Computed values

antifluorite Li$_2$Te (No. 225), under uniaxial strain of -1.2% in the [111] direction
functional: GW (G₀W₀@PBE)
theoretical band gap E$_g$: 3.56 eV

Ga2AlBN4 (P-42m), +1.5% biaxial strain in the (001) plane
functional: rev-vdW-DF2
theoretical band gap E$_g$: 2.80 eV

Cu$_2$RhAg (No. 156), same cell size and shape as Ru$_2$RhAg
functional: DFT (PBEsol)
theoretical band gap E$_g$: 0.00 eV

SnSi$_3$ (No. 115), under uniaxial strain of -1.6% in the [100] direction
functional: TPSS
remark: doubtful: the gap is so narrow that the bands may be crossed or inverted
theoretical band gap E$_g$: 0.05 eV

β-LiAl (Fd-3m)
functional: DFT (PBEsol)
theoretical band gap E$_g$: 0.00 eV
experiment: band gap = 0 eV (NaTl type, metallic, no gap)

K$_3$NaF$_4$ (No. 221)
functional: HSE06@PBE
theoretical band gap E$_g$: 7.99 eV

CuAu-ordered GaAlAs$_2$ (No. 115), under uniaxial strain of -3.6% in the [001] direction
functional: GW (G₀W₀@PBE)
theoretical band gap E$_g$: 1.64 eV

Zn$_2$STe (No. 156), (0001) plane strained biaxially by -1%
functional: HSE06@PBE
theoretical band gap E$_g$: 1.05 eV
experiment: unstrained ZnS0.5Te0.5 (alloy): band gap = 2.36 eV

perovskite KMgH$_3$
functional: DFT (PBE)
theoretical band gap E$_g$: 2.47 eV

InAlP$_2$ (No. 115), under uniaxial strain of +0.8% in the [110] direction
functional: hybrid DFT (HSE06)
theoretical band gap E$_g$: 2.25 eV
experiment: Al0.5In0.5P (alloy, F-43m): smallest direct gap = 2.69 eV (film, 5 K)

B$_2$PSb (No. 160)
functional: revPBE+D3(BJ)+SOC
theoretical band gap E$_g$: 0.22 eV

zinc-blende BP
functional: GW (G₀W₀@PBE)
theoretical band gap E$_g$: 1.91 eV
experiment: band gap = 2.0 eV (298 K)

NbFeSb half-Heusler
functional: hybrid DFT (HSE06)
theoretical band gap E$_g$: 1.27 eV
experiment: band gap = 0.41 eV (room-temperature FTIR reflectance)

NaLi2Co3O6 (C2/m)
functional: DFT (PBEsol)
remark: doubtful
theoretical band gap E$_g$: 0.90 eV

CaF2 (Fm-3m), at 8 GPa
functional: GW (G₀W₀@PBE)
theoretical band gap E$_g$: 11.09 eV
experiment: CaF2 (Fm-3m) at ambient pressure: band gap = 12.6 eV

MgZnO2 (P3m1), +1.5% uniaxial strain along [0001]
functional: DFT (r2SCAN)
theoretical band gap E$_g$: 2.28 eV
experiment: Mg0.5Zn0.5O (alloy): band gap = 4.5 eV (film, metastable solid solution)